Relaxed structures from a DFT study of H on F's site in YF3 (Pnma)

They can include metastable forms and reference structures, such as a clean host or a free molecule. Learned potentials proposed many of the starting structures, and made any amorphous part.

A periodic cell (F71HY24), relaxed in r2SCAN:
96
Lattice="6.3732 -6.8609 4.3766 -6.3732 -6.8609 -4.3766 6.3732 0 -8.7532" pbc="T T T"
F 2.137 -6.426 -11.465
Y 2.352 -8.576 -10.671
F 1.056 -7.296 -9.284
H 3.044 -5.147 -9.123
Y 5.539 -8.576 -9.023
Y 5.538 -1.72 -9.023
Y 0.844 -5.149 -8.491
F 3.328 -8.583 -8.367
F 5.318 -10.726 -8.23
F -1.053 -6.433 -8.229
F 5.319 -6.43 -8.226
F 5.32 -3.865 -8.226
F 2.132 -10.727 -7.095
F 8.511 -10.73 -7.089
F 2.139 -6.427 -7.112
F 8.511 -6.431 -7.094
F 2.139 -3.868 -7.112
F 8.511 -3.865 -7.094
F 0.143 -8.58 -6.955
F 6.517 -8.579 -6.952
F 6.515 -1.717 -6.951
Y 4.025 -12.009 -6.837
Y 4.025 -5.149 -6.841
Y 2.35 -8.578 -6.3
Y 8.724 -8.579 -6.297
Y 2.35 -1.716 -6.301
F 6.232 -12.009 -6.187
F -0.143 -5.148 -6.176
F 6.24 -5.148 -6.186
F 4.239 -9.862 -6.04
F -2.131 -7.297 -6.039
F 4.238 -7.299 -6.039
F 4.237 -2.998 -6.039
F 4.24 -0.435 -6.04
F 1.055 -9.86 -4.907
F 7.431 -9.862 -4.909
F -5.316 -7.297 -4.903
F 1.056 -7.295 -4.912
F 7.429 -7.297 -4.907
F 1.056 -3.003 -4.913
F 7.427 -3 -4.906
F 3.046 -12.009 -4.767
F -3.33 -5.148 -4.769
F 3.04 -5.147 -4.768
F 9.42 -5.148 -4.767
Y -0.836 -8.577 -4.648
Y 5.536 -8.58 -4.65
Y 5.537 -1.717 -4.649
Y 0.84 -12.009 -4.11
Y 0.835 -5.15 -4.107
Y 7.21 -5.148 -4.112
F -3.041 -8.577 -3.987
F 3.329 -8.579 -3.991
F 9.703 -8.574 -3.991
F 3.329 -1.718 -3.991
F -1.052 -10.727 -3.851
F 5.32 -10.726 -3.852
F 5.317 -6.43 -3.854
F 11.691 -6.431 -3.853
F 5.318 -3.867 -3.853
F -1.055 -6.433 -3.845
F -1.053 -3.863 -3.846
F 2.134 -13.291 -2.719
F 2.134 -10.726 -2.719
F 2.133 -6.431 -2.718
F 8.506 -6.429 -2.719
F 2.132 -3.864 -2.718
F 0.143 -8.577 -2.576
F 6.517 -8.578 -2.58
F 0.144 -1.719 -2.576
Y 4.026 -12.01 -2.461
Y -2.35 -5.148 -2.452
Y 4.022 -5.149 -2.461
Y 2.351 -8.579 -1.921
Y 2.352 -1.716 -1.92
F -0.141 -12.01 -1.803
F -0.14 -5.148 -1.8
F 6.23 -5.149 -1.806
F -2.129 -9.856 -1.665
F 4.242 -9.862 -1.662
F -2.138 -7.285 -1.65
F 4.241 -7.297 -1.662
F -2.139 -3.01 -1.652
F 4.24 -3.001 -1.662
F 1.057 -9.86 -0.527
F 1.058 -7.296 -0.528
F 7.43 -7.298 -0.531
F 1.057 -2.999 -0.527
F 3.045 -5.148 -0.39
Y 5.537 -8.579 -0.273
Y 0.838 -12.009 0.27
Y 0.838 -5.148 0.27
F 3.332 -8.581 0.388
F 5.321 -6.431 0.526
Y 4.026 -5.148 1.917
F 4.243 -7.302 2.712

A periodic cell (F71HY24, charge +2), relaxed in r2SCAN with forces of up to 0.19 eV/Å left:
96
Lattice="6.3732 -6.8609 4.3766 -6.3732 -6.8609 -4.3766 6.3732 0 -8.7532" pbc="T T T"
F 2.083 -6.414 -11.435
Y 2.341 -8.575 -10.666
F 1.093 -7.281 -9.181
F 3.159 -4.895 -9.223
Y 5.484 -8.551 -8.956
Y 5.49 -1.66 -9.013
H 4.024 -4.369 -8.766
Y 0.771 -5.191 -8.465
F 3.285 -8.535 -8.307
F 5.289 -10.715 -8.192
F -1.085 -6.45 -8.243
F 4.987 -3.971 -8.204
F 5.335 -6.42 -8.03
F 8.472 -10.703 -7.086
F 8.511 -6.447 -7.106
F 8.542 -3.829 -7.138
F 2.145 -10.748 -7.046
F 0.132 -8.602 -6.969
F 2.347 -5.742 -7.018
F 6.422 -1.788 -6.874
Y 4.046 -12.008 -6.789
F 6.486 -8.646 -6.826
Y 2.317 -8.672 -6.256
Y 8.715 -8.574 -6.277
Y 4.359 -5.278 -6.221
F -0.126 -5.15 -6.24
F 6.506 -5.033 -6.217
F 6.238 -11.999 -6.149
F -2.156 -7.3 -6.053
F 3.945 -3.093 -6.086
F 4.23 -9.908 -5.987
F 4.153 -7.439 -6.025
F 4.26 -0.458 -6.038
F 1.096 -3.073 -5.059
F 1.073 -7.265 -4.999
F 1.012 -9.891 -4.896
F -5.356 -7.307 -4.865
F 7.425 -7.307 -4.856
F -3.346 -5.149 -4.752
F 7.451 -2.978 -4.846
F 3.017 -12.037 -4.725
F 7.518 -9.914 -4.679
Y -0.862 -8.589 -4.661
F 9.42 -5.137 -4.744
Y 5.538 -8.636 -4.6
Y 5.517 -1.725 -4.637
F 2.999 -5.163 -4.54
Y 0.786 -12.012 -4.064
F 5.251 -6.345 -4.099
Y 0.804 -5.159 -4.086
Y 7.274 -5.138 -4.054
F 5.254 -3.919 -4.052
F -3.074 -8.568 -4.007
F 3.297 -8.606 -3.977
F 9.674 -8.608 -3.953
F 3.296 -1.703 -4
F 5.296 -10.755 -3.851
F -1.106 -10.725 -3.862
F -1.06 -6.443 -3.895
F -1.039 -3.865 -3.901
F 11.681 -6.414 -3.819
F 2.082 -13.295 -2.677
F 2.086 -10.739 -2.685
F 8.526 -6.396 -2.675
F 2.046 -3.853 -2.65
F 0.135 -8.56 -2.621
F 6.5 -8.529 -2.56
F 2.053 -6.436 -2.648
Y -2.381 -5.151 -2.612
F 0.147 -1.713 -2.613
Y 3.975 -12.022 -2.471
Y 3.986 -5.15 -2.409
Y 2.306 -8.586 -1.906
Y 8.695 -8.45 -1.862
F 6.21 -5.158 -1.895
Y 2.309 -1.717 -1.893
F -0.173 -12.008 -1.802
F -0.247 -5.158 -1.777
F 4.218 -9.871 -1.673
F 4.25 -7.298 -1.735
F -2.108 -2.971 -1.698
F 4.241 -3.004 -1.723
F -2.146 -9.816 -1.626
F -2.17 -7.235 -1.608
F 0.992 -9.842 -0.51
F 0.987 -7.312 -0.492
F 7.382 -7.276 -0.499
F 0.889 -3.019 -0.469
F 3.015 -5.156 -0.397
Y 5.503 -8.574 -0.282
Y 0.854 -5.177 0.236
Y 0.8 -11.985 0.261
F 3.309 -8.573 0.374
F 5.263 -6.424 0.512
Y 4.001 -5.131 1.936
F 4.218 -7.281 2.745

A periodic cell (F71HY24, charge -2), relaxed in r2SCAN with forces of up to 0.19 eV/Å left:
96
Lattice="6.3732 -6.8609 4.3766 -6.3732 -6.8609 -4.3766 6.3732 0 -8.7532" pbc="T T T"
Y 2.353 -8.582 -10.697
F 1.089 -7.369 -9.29
Y 5.533 -8.586 -9.008
Y 5.532 -1.713 -9.009
H 3.34 -5.145 -8.754
Y 1.187 -5.149 -8.706
F 5.306 -10.729 -8.265
F 3.341 -8.624 -8.326
F -1.021 -6.444 -8.268
F 5.39 -6.469 -8.157
F 5.391 -3.828 -8.156
F 2.133 -10.725 -7.102
F 8.526 -6.426 -7.103
F 8.526 -3.87 -7.103
F 6.517 -8.611 -6.956
F 2.149 -6.468 -7.034
F 2.147 -3.831 -7.031
F 6.518 -1.684 -6.958
Y 4.041 -12.01 -6.852
F 0.144 -8.587 -6.945
Y 4.044 -5.147 -6.756
F 6.232 -12.01 -6.285
Y 2.35 -8.564 -6.274
Y 8.728 -8.573 -6.32
Y 2.349 -1.734 -6.274
F 6.313 -5.149 -6.177
F -2.14 -7.321 -6.074
F 4.24 -9.867 -6.046
F 4.266 -7.327 -6.01
F 4.266 -2.971 -6.01
F 4.24 -0.43 -6.046
F -0.318 -5.148 -5.942
F -3.443 -5.145 -4.989
F 1.037 -9.86 -4.928
F 7.467 -9.791 -4.917
F 1.025 -7.291 -4.87
F 7.427 -7.284 -4.922
F 1.026 -3.004 -4.87
F 7.425 -3.014 -4.923
F 3.032 -12.008 -4.82
F 9.416 -5.148 -4.783
Y -0.853 -8.558 -4.658
F 2.973 -5.148 -4.671
Y 5.55 -8.609 -4.633
Y 5.548 -1.69 -4.634
Y 0.837 -12.01 -4.129
Y 7.213 -5.149 -4.102
F -3.046 -8.646 -4.027
F 3.313 -8.566 -4.004
Y 0.686 -5.145 -3.991
F 3.313 -1.731 -4.004
F -1.056 -10.725 -3.866
F 5.353 -10.714 -3.892
F 9.715 -8.534 -3.948
F 5.321 -6.429 -3.861
F 11.679 -6.428 -3.889
F 5.321 -3.869 -3.861
F -1.134 -6.501 -3.768
F -1.134 -3.795 -3.769
F -4.199 -6.563 -2.958
F 2.145 -13.313 -2.801
F 2.144 -10.704 -2.801
F 2.089 -6.439 -2.671
F 8.506 -6.43 -2.725
F 2.09 -3.857 -2.671
F 0.135 -8.572 -2.593
F 6.519 -8.57 -2.571
F 0.133 -1.725 -2.594
Y 4.084 -12.007 -2.532
Y 3.985 -5.148 -2.5
Y -2.524 -5.148 -2.124
Y 2.343 -8.586 -1.931
Y 2.341 -1.71 -1.932
F -0.131 -12.007 -1.844
F 6.216 -5.147 -1.818
F -2.127 -9.867 -1.676
F 4.234 -9.835 -1.699
F 4.238 -7.284 -1.698
F -0.13 -5.149 -1.731
F 4.238 -3.011 -1.698
F -2.164 -7.335 -1.575
F -2.168 -2.963 -1.573
F 1.005 -9.861 -0.618
F 7.411 -7.297 -0.552
F 1.003 -0.433 -0.621
F 1.062 -7.319 -0.514
F 1.062 -2.978 -0.516
F 3.052 -5.147 -0.395
Y 5.522 -8.6 -0.282
Y 0.869 -12.008 0.237
F 3.327 -8.513 0.35
Y 0.84 -5.147 0.289
F 5.316 -6.431 0.51
F 2.171 -10.595 1.426
Y 4.036 -5.148 1.902
F 4.247 -7.291 2.7

A periodic cell (F71HY24, charge -1, atomic moments summing to 0.7 μB), relaxed in r2SCAN with forces of up to 0.20 eV/Å left:
96
Lattice="6.3732 -6.8609 4.3766 -6.3732 -6.8609 -4.3766 6.3732 0 -8.7532" pbc="T T T"
F 2.143 -6.5 -11.589
Y 2.347 -8.599 -10.701
F 1.109 -7.344 -9.306
Y 5.531 -8.581 -9.013
Y 5.531 -1.715 -9.013
H 3.238 -5.149 -8.886
Y 1.051 -5.147 -8.652
F 5.311 -10.726 -8.261
F 3.339 -8.616 -8.334
F -0.978 -6.427 -8.252
F 5.357 -6.45 -8.19
F 5.357 -3.847 -8.191
F 8.516 -10.658 -7.212
F 2.135 -10.728 -7.096
F 2.124 -6.45 -7.056
F 8.52 -6.422 -7.103
F 8.521 -3.874 -7.103
F 2.124 -3.846 -7.057
F 0.151 -8.587 -6.956
F 6.512 -8.592 -6.955
F 6.512 -1.705 -6.955
Y 4.035 -12.01 -6.854
Y 4.019 -5.147 -6.806
F 6.237 -12.009 -6.272
Y 2.351 -8.568 -6.281
Y 8.722 -8.558 -6.323
Y 2.351 -1.729 -6.281
F 6.275 -5.148 -6.182
F -2.13 -7.31 -6.066
F 4.246 -9.87 -6.036
F 4.253 -7.311 -6.024
F -0.273 -5.148 -5.997
F 4.253 -2.987 -6.024
F 4.247 -0.427 -6.038
F 1.043 -9.857 -4.918
F 7.481 -9.814 -4.93
F 1.026 -7.294 -4.876
F 7.428 -7.283 -4.92
F -3.406 -5.148 -4.911
F 1.027 -3.002 -4.877
F 7.427 -3.013 -4.92
F 3.057 -12.008 -4.793
F 9.416 -5.147 -4.78
Y -0.851 -8.56 -4.656
F 3 -5.148 -4.712
Y 5.552 -8.599 -4.641
Y 5.55 -1.697 -4.643
Y 0.844 -12.01 -4.126
Y 7.207 -5.149 -4.101
F -3.048 -8.609 -4.012
F 3.325 -8.574 -4.002
F 9.713 -8.541 -3.957
Y 0.746 -5.147 -4.041
F 3.325 -1.722 -4.002
F -1.053 -10.724 -3.862
F 5.394 -10.73 -3.875
F 5.318 -6.431 -3.859
F 11.684 -6.43 -3.886
F 5.319 -3.865 -3.859
F -1.123 -6.464 -3.769
F -1.123 -3.832 -3.769
F 2.143 -13.305 -2.772
F 2.142 -10.711 -2.773
F 2.107 -6.436 -2.69
F 8.508 -6.428 -2.719
F 2.107 -3.859 -2.691
F 0.127 -8.57 -2.579
F 6.524 -8.57 -2.579
F 0.127 -1.726 -2.578
Y 4.069 -12.009 -2.506
Y 4 -5.148 -2.486
Y -2.444 -5.147 -2.247
Y 2.348 -8.585 -1.93
Y 2.346 -1.711 -1.931
F -0.13 -12.008 -1.836
F -0.139 -5.148 -1.765
F 6.223 -5.148 -1.815
F -2.129 -9.862 -1.677
F 4.243 -9.847 -1.689
F 4.238 -7.291 -1.68
F 4.237 -3.006 -1.68
F -2.182 -7.315 -1.589
F -2.182 -2.982 -1.589
F 1.03 -9.856 -0.578
F 1.03 -0.439 -0.578
F 1.058 -7.308 -0.519
F 7.417 -7.3 -0.541
F 1.059 -2.988 -0.52
F 3.047 -5.148 -0.393
Y 5.525 -8.597 -0.278
Y 0.861 -12.009 0.235
Y 0.834 -5.147 0.28
F 3.325 -8.549 0.365
F 5.32 -6.433 0.514
Y 4.041 -5.149 1.904
F 4.244 -7.295 2.7

A periodic cell (F71HY24, charge +1, atomic moments summing to 0.5 μB), relaxed in r2SCAN:
96
Lattice="6.3732 -6.8609 4.3766 -6.3732 -6.8609 -4.3766 6.3732 0 -8.7532" pbc="T T T"
F 2.124 -6.398 -11.446
Y 2.341 -8.573 -10.683
F 1.041 -7.25 -9.277
H 3.257 -5.044 -9.084
Y 5.525 -8.565 -9.028
Y 5.525 -1.737 -9.026
F 3.328 -8.584 -8.387
Y 0.716 -5.154 -8.41
F 5.306 -10.725 -8.227
F -1.11 -6.437 -8.222
F 5.271 -6.405 -8.202
F 5.268 -3.9 -8.202
F 2.284 -6.378 -7.25
F 2.288 -3.928 -7.257
F 8.499 -10.764 -7.071
F 2.139 -10.728 -7.092
F 8.511 -6.441 -7.108
F 8.511 -3.862 -7.108
F 0.149 -8.56 -6.961
F 6.509 -8.578 -6.951
F 6.507 -1.725 -6.95
Y 4.023 -12.011 -6.828
Y 4.141 -5.156 -6.635
Y 2.365 -8.585 -6.322
Y 8.712 -8.589 -6.309
Y 2.366 -1.716 -6.321
F -0.099 -5.152 -6.245
F 6.322 -5.151 -6.175
F 6.201 -12.012 -6.147
F 4.238 -9.863 -6.039
F -2.148 -7.291 -6.045
F 4.247 -7.315 -6.009
F 4.244 -2.991 -6.008
F 4.24 -0.441 -6.04
F 1.104 -7.263 -4.972
F 1.105 -3.043 -4.976
F 1.062 -9.854 -4.918
F 7.414 -9.915 -4.901
F -5.328 -7.306 -4.895
F 7.434 -7.321 -4.897
F 7.434 -2.982 -4.897
F 3.035 -12.013 -4.752
F -3.322 -5.152 -4.76
F 9.425 -5.152 -4.769
Y -0.821 -8.594 -4.679
F 3.06 -5.152 -4.714
Y 5.535 -8.589 -4.643
Y 5.535 -1.717 -4.643
Y 0.826 -12.011 -4.114
Y 0.876 -5.153 -4.105
Y 7.235 -5.151 -4.09
F -3.033 -8.555 -3.986
F 3.328 -8.586 -3.983
F 9.703 -8.58 -4.008
F 3.327 -1.716 -3.984
F -1.056 -10.73 -3.86
F -1.016 -6.439 -3.929
F 5.322 -6.422 -3.868
F -1.015 -3.865 -3.929
F 5.322 -3.881 -3.867
F 5.264 -10.729 -3.845
F 11.678 -6.439 -3.85
F 2.101 -13.293 -2.708
F 2.103 -10.73 -2.708
F 2.136 -6.434 -2.709
F 8.512 -6.435 -2.715
Y -2.315 -5.154 -2.681
F 2.135 -3.868 -2.71
F 0.133 -8.555 -2.594
F 6.524 -8.604 -2.585
F 0.135 -1.748 -2.595
Y 3.969 -12.013 -2.476
Y 4.036 -5.152 -2.429
Y 2.342 -8.581 -1.924
F -0.159 -5.151 -1.857
Y 2.342 -1.721 -1.923
F -0.164 -12.012 -1.797
F 6.243 -5.152 -1.813
F 4.226 -9.875 -1.668
F -2.131 -9.824 -1.681
F 4.247 -7.306 -1.669
F 4.246 -2.999 -1.669
F -2.171 -7.185 -1.637
F -2.172 -3.117 -1.636
F 1.046 -9.858 -0.519
F 1.031 -7.289 -0.53
F 7.436 -7.311 -0.541
F 1.028 -3.015 -0.53
F 3.041 -5.151 -0.391
Y 5.553 -8.571 -0.303
Y 0.832 -5.152 0.247
Y 0.793 -12.012 0.273
F 3.342 -8.61 0.39
F 5.318 -6.434 0.517
Y 4.016 -5.151 1.915
F 4.242 -7.341 2.696

A periodic cell (F71HY24), relaxed in r2SCAN:
96
Lattice="6.3732 -6.8609 4.3766 -6.3732 -6.8609 -4.3766 6.3732 0 -8.7532" pbc="T T T"
F 2.136 -6.429 -11.472
Y 2.35 -8.576 -10.673
F 1.055 -7.291 -9.287
F 3.05 -5.143 -9.147
Y 5.539 -8.581 -9.023
Y 5.538 -1.718 -9.023
Y 0.843 -5.127 -8.499
F 3.33 -8.578 -8.367
F 5.316 -10.727 -8.231
F -1.053 -6.42 -8.232
F 5.323 -6.435 -8.223
F 5.321 -3.866 -8.225
F 2.13 -10.724 -7.094
F 8.491 -10.726 -7.061
F 2.135 -6.422 -7.096
F 8.505 -6.432 -7.089
F 8.508 -3.866 -7.093
F 2.127 -3.846 -7.122
F 0.143 -8.576 -6.952
F 6.515 -1.717 -6.952
F 6.52 -8.6 -6.933
Y 4.021 -12.005 -6.835
Y 4.022 -5.147 -6.838
Y 2.354 -8.573 -6.292
Y 8.715 -8.587 -6.275
Y 2.348 -1.715 -6.301
F 6.237 -11.994 -6.187
F -0.143 -5.143 -6.177
F 6.231 -5.149 -6.177
F 4.239 -9.863 -6.041
F -2.131 -7.293 -6.039
F 4.244 -7.295 -6.04
F 4.237 -2.998 -6.04
F 4.24 -0.433 -6.042
F 1.055 -9.86 -4.903
H 7.417 -9.835 -4.919
F -5.318 -7.295 -4.905
F 1.056 -7.294 -4.904
F 7.433 -7.308 -4.901
F 1.053 -2.999 -4.911
F 7.427 -2.998 -4.906
F 3.049 -12.005 -4.762
F -3.327 -5.136 -4.759
F 3.043 -5.143 -4.771
F 9.418 -5.147 -4.763
Y 5.554 -8.591 -4.656
Y -0.834 -8.579 -4.647
Y 5.537 -1.71 -4.646
Y 0.837 -12.008 -4.106
Y 0.837 -5.147 -4.11
Y 7.208 -5.146 -4.108
F -3.044 -8.578 -3.991
F 3.329 -8.583 -3.99
F 9.692 -8.584 -4
F 3.328 -1.714 -3.992
F 5.348 -10.716 -3.861
F 5.318 -3.863 -3.851
F -1.055 -10.727 -3.848
F -1.054 -6.431 -3.849
F 5.325 -6.43 -3.849
F 11.692 -6.429 -3.847
F -1.053 -3.865 -3.847
F 2.136 -13.289 -2.717
F 2.136 -10.727 -2.713
F 2.137 -6.429 -2.717
F 8.505 -6.427 -2.717
F 2.136 -3.864 -2.719
F 0.145 -8.579 -2.573
F 6.529 -8.58 -2.592
F 0.145 -1.717 -2.574
Y 4.031 -12.007 -2.461
Y -2.347 -5.149 -2.459
Y 4.028 -5.149 -2.459
Y 2.354 -8.58 -1.921
Y 2.352 -1.715 -1.919
F -0.141 -12.008 -1.801
F -0.139 -5.15 -1.803
F 6.231 -5.145 -1.8
F -2.132 -9.86 -1.662
F 4.25 -9.86 -1.667
F -2.13 -7.297 -1.66
F 4.244 -7.299 -1.659
F -2.129 -3.003 -1.661
F 4.241 -3 -1.662
F 1.057 -9.862 -0.523
F 1.057 -7.3 -0.526
F 7.423 -7.296 -0.532
F 1.057 -3 -0.53
F 3.046 -5.149 -0.389
Y 5.533 -8.579 -0.262
Y 0.837 -12.008 0.272
Y 0.839 -5.15 0.27
F 3.328 -8.59 0.39
F 5.318 -6.431 0.531
Y 4.024 -5.153 1.92
F 4.241 -7.299 2.719

A periodic cell (F71HY24, charge +2), relaxed in r2SCAN with forces of up to 0.28 eV/Å left:
96
Lattice="6.3732 -6.8609 4.3766 -6.3732 -6.8609 -4.3766 6.3732 0 -8.7532" pbc="T T T"
F 2.086 -6.376 -11.501
Y 2.307 -8.569 -10.731
F 1.046 -7.292 -9.296
Y 5.468 -8.558 -9.162
F 2.99 -5.134 -9.147
Y 5.574 -1.7 -8.998
F 3.338 -8.586 -8.363
F -1.078 -6.408 -8.273
Y 0.878 -5.325 -8.28
F 5.365 -10.633 -8.152
F 5.323 -6.49 -8.189
F 5.31 -3.878 -8.234
F 5.422 -13.205 -8.133
F 2.114 -3.813 -7.195
F 2.119 -10.726 -7.105
F 8.56 -10.656 -7.081
F 8.519 -6.439 -7.062
F 8.485 -3.868 -7.098
F 0.167 -8.519 -6.973
F 2.234 -6.468 -7.024
Y 3.967 -11.99 -6.877
F 6.491 -1.715 -6.942
Y 4.071 -5.141 -6.796
Y 2.36 -8.61 -6.277
Y 8.875 -8.496 -6.281
Y 2.378 -1.691 -6.256
H 6.481 -10.587 -6.171
F -0.112 -5.207 -6.18
F 6.254 -5.15 -6.196
F 6.379 -11.699 -6.097
F -2.126 -7.259 -6.065
F 4.24 -2.991 -6.064
F 4.263 -0.407 -6.074
F 6.729 -9.453 -6.023
F 4.328 -7.347 -6.017
F 4.205 -9.892 -5.935
F 1.046 -9.849 -4.909
F 7.348 -7.372 -4.949
F -5.318 -7.28 -4.927
F 1.06 -7.283 -4.887
F 1.075 -3.014 -4.924
F 7.43 -2.992 -4.92
F -3.286 -5.097 -4.784
F 3.039 -5.143 -4.767
F 9.456 -5.141 -4.756
F 3.076 -11.975 -4.746
Y -0.836 -8.544 -4.671
Y 5.528 -1.733 -4.643
Y 5.375 -8.493 -4.396
Y 0.836 -11.984 -4.123
F 9.632 -8.582 -4.063
Y 0.84 -5.146 -4.063
Y 7.215 -5.141 -4.131
F -3.058 -8.555 -4.017
F 3.216 -8.545 -3.965
F 3.328 -1.699 -4.018
F -1.061 -10.695 -3.875
F 5.575 -10.679 -3.851
F -1.049 -3.852 -3.862
F 5.323 -3.85 -3.865
F -1.063 -6.42 -3.838
F 5.3 -6.352 -3.843
F 2.13 -13.242 -2.699
F 2.117 -10.693 -2.672
F 8.504 -6.43 -2.749
F 2.135 -3.85 -2.699
F 6.582 -8.538 -2.552
F 2.123 -6.409 -2.644
F 0.16 -1.706 -2.582
Y 4.024 -11.983 -2.485
F 0.108 -8.549 -2.532
Y -2.353 -5.122 -2.466
Y 4.031 -5.105 -2.425
Y 2.346 -8.545 -1.859
Y 2.355 -1.694 -1.936
F -0.157 -11.942 -1.823
F -0.157 -5.163 -1.785
F 6.246 -5.131 -1.813
F -2.168 -9.849 -1.695
F 4.29 -9.822 -1.746
F -2.198 -7.272 -1.685
F 4.279 -7.305 -1.71
F -2.072 -2.959 -1.662
F 4.256 -2.959 -1.689
F 1.047 -9.793 -0.458
F 7.459 -7.276 -0.513
F 1.052 -2.98 -0.518
F 1.036 -7.323 -0.422
F 3.049 -5.15 -0.362
Y 5.581 -8.564 -0.263
Y 0.905 -11.98 0.135
Y 0.831 -5.135 0.261
F 3.373 -8.542 0.39
F 5.325 -6.412 0.513
Y 4.024 -5.115 1.869
F 4.323 -7.231 2.758

A periodic cell (F71HY24, charge -2), relaxed in r2SCAN with forces of up to 0.16 eV/Å left:
96
Lattice="6.3732 -6.8609 4.3766 -6.3732 -6.8609 -4.3766 6.3732 0 -8.7532" pbc="T T T"
F 2.169 -6.447 -11.473
Y 2.346 -8.574 -10.643
F 1.066 -7.298 -9.297
F 3.057 -5.08 -9.157
Y 5.585 -1.719 -9.077
Y 5.55 -8.578 -9.031
Y 0.855 -4.914 -8.59
F 3.345 -8.607 -8.374
F 5.294 -6.401 -8.262
F 5.324 -10.725 -8.2
F -1.031 -6.377 -8.233
F 5.339 -3.856 -8.217
F 8.524 -10.782 -7.065
F 2.123 -10.713 -7.103
F 6.57 -8.405 -7.109
F 2.187 -6.481 -7.136
F 8.523 -6.419 -7.097
F 8.512 -3.857 -7.075
F 6.53 -1.698 -6.989
F 0.142 -8.584 -6.936
F 2.15 -4.063 -6.911
Y 3.996 -12.046 -6.848
Y 4.045 -5.18 -6.794
F 6.2 -12.219 -6.274
Y 2.397 -8.563 -6.277
F 6.245 -5.107 -6.194
Y 8.616 -8.683 -6.091
F -0.186 -5.142 -6.114
F 4.157 -0.435 -6.056
F 4.219 -9.897 -6.018
F -2.103 -7.283 -5.974
F 4.289 -7.307 -6.023
F 4.189 -2.989 -6.036
H 6.888 -10.076 -5.549
F 7.37 -7.171 -4.984
F 1.078 -9.869 -4.897
F -5.274 -7.291 -4.891
F 1.073 -7.288 -4.909
F 1.031 -2.99 -4.902
F 7.398 -2.982 -4.918
F 3.032 -12.012 -4.774
F 9.415 -5.135 -4.76
F -3.317 -5.163 -4.737
F 3.081 -5.188 -4.708
Y 5.493 -1.652 -4.689
Y 5.64 -8.663 -4.562
Y -0.796 -8.594 -4.649
Y 0.857 -12.037 -4.106
Y 0.858 -5.129 -4.123
Y 7.174 -5.099 -4.103
F -3.016 -8.581 -3.965
F 9.884 -8.485 -4.001
F 3.319 -8.583 -3.947
F 11.673 -6.428 -3.94
F -1.025 -10.733 -3.813
F 5.27 -10.728 -3.784
F -1.011 -6.446 -3.811
F 5.323 -6.386 -3.817
F -1.043 -3.871 -3.818
F 5.301 -3.83 -3.839
F 3.465 -1.702 -3.803
F 8.438 -6.414 -2.763
F 2.154 -13.3 -2.691
F 2.133 -10.75 -2.705
F 2.109 -6.418 -2.713
F 2.146 -3.849 -2.722
F 0.152 -8.599 -2.573
Y -2.323 -5.156 -2.456
Y 4.017 -5.151 -2.458
F 0.177 -1.719 -2.539
Y 4.033 -12.028 -2.438
F 6.237 -8.441 -2.349
Y 8.511 -8.676 -2.222
Y 2.364 -8.586 -1.886
Y 2.4 -1.723 -1.892
F -0.131 -12.034 -1.79
F -0.125 -5.121 -1.788
F 6.219 -5.117 -1.775
F -2.129 -9.877 -1.654
F -2.126 -7.299 -1.653
F -2.123 -3.021 -1.656
F 4.207 -9.891 -1.605
F 4.156 -7.247 -1.583
F 4.254 -3.03 -1.593
F 1.041 -7.267 -0.58
F 1.047 -9.892 -0.532
F 7.443 -7.296 -0.501
F 1.1 -3.018 -0.518
F 3.044 -5.12 -0.373
Y 5.496 -8.561 -0.205
Y 0.826 -12.024 0.297
Y 0.844 -5.163 0.3
F 3.292 -8.621 0.392
F 5.325 -6.413 0.535
Y 4.016 -5.18 1.93
F 4.253 -7.326 2.654
